{"compound": "KCu3Se2", "space_group": "P-3m1", "method": "mBJ", "effective mass of electrons [mₑ]": 0.53}
{"compound": "ScZrSi2Bi2", "space_group": "#99", "method": "HISS", "theoretical energy band gap [eV]": 0.00}
{"compound": "ordered Ba0.25Ca0.75O", "space_group": "#221", "method": "AM05", "one-third of the trace of the high-frequency dielectric tensor": 3.977, "orientationally averaged refractive index in the long-wavelength limit": 1.994, "birefringence (ne − no)": 0.000}
{"compound": "LiNbSe3", "space_group": "R3c", "method": "PBEsol+DMFT", "max. long-lived d moment (PM state) [μB]": 0.000, "max. instantaneous d moment [μB]": 1.674}
{"compound": "Be5HgS3Se3", "space_group": "#156", "method": "DD-RSH-CAM", "theoretical energy band gap [eV]": 2.77}
{"compound": "geikielite (MgTiO3)", "space_group": "R-3", "method": "PET-MAD-S 1.6 (machine-learned potential)", "volume per atom [Å^3/atom]": 10.2, "expt.": "volume = 10.26 Å³/atom (diffraction)"}
{"compound": "SrSF", "space_group": "#12", "method": "DFT-PBEsol", "formation energy per atom [eV atom⁻¹]": -2.70}
{"compound": "WRuCo4Si4", "space_group": "#65", "method": "MACE-MPA-0 (machine-learned potential)", "bulk modulus B [GPa]": 209}